{"formula": "cubic perovskite YAlO3", "sg": "Pm-3m", "case": "at 15 GPa", "xc": "PBE", "V/N [Å3/atom]": 9.6, "observed": "YAlO3 (P63/mmc) at ambient pressure: volume = 12.34 Å³/atom (diffraction)"}
{"formula": "Cr3 N4 V1", "sg": "Pmmm, No. 47", "xc": "PBE", "remark": "not the ground state; doubtful", "V/N [Å3/atom]": 8.9}
{"formula": "Nb1 O5 Ta1", "sg": "Pm, No. 6", "xc": "PET-MAD-S 1.6+D3(BJ) (machine-learned potential)", "V/N [Å3/atom]": 13.7}
{"formula": "BaTiO2S", "sg": "Pm", "case": "-2.4% uniaxial strain along [010]", "xc": "PBE", "V/N [Å3/atom]": 18.5}
{"formula": "B4 Nb3", "sg": "Immm, No. 71", "case": "-2% biaxial strain in the (001) plane", "xc": "PET-OMAD-S (machine-learned potential)", "V/N [Å3/atom]": 10.0, "observed": "unstrained B4 Nb3 (Immm): volume = 10.97 Å³/atom (diffraction)"}
{"formula": "barium nickel tetrafluoride (BaNiF4)", "sg": "Cmc21, No. 36", "xc": "PBEsol", "V/N [Å3/atom]": 14.4, "observed": "volume = 14.59 Å³/atom (296 K, diffraction)"}
{"formula": "CoRu3Si8", "sg": "Pmmm", "xc": "PBE", "V/N [Å3/atom]": 14.5}
{"formula": "F5 K2 Na3", "sg": "R-3m, No. 166", "xc": "PBEsol", "V/N [Å3/atom]": 14.8}
{"formula": "In2GaAlSe6", "sg": "P-6m2", "xc": "PBEsol+D3", "V/N [Å3/atom]": 24.4}
{"formula": "Pt1 S2 Se2 V1", "sg": "C2/m, No. 12", "xc": "LDA", "V/N [Å3/atom]": 18.5}
{"formula": "aluminium trifluoride (AlF3)", "sg": "Pm-3m, No. 221", "xc": "PBEsol", "V/N [Å3/atom]": 11.7, "observed": "AlF3 (R-3c): volume = 10.90 Å³/atom (diffraction)"}
{"formula": "WMoTe4", "sg": "Cm", "case": "-1% biaxial strain in the (100) plane", "xc": "rev-vdW-DF2", "V/N [Å3/atom]": 25.5}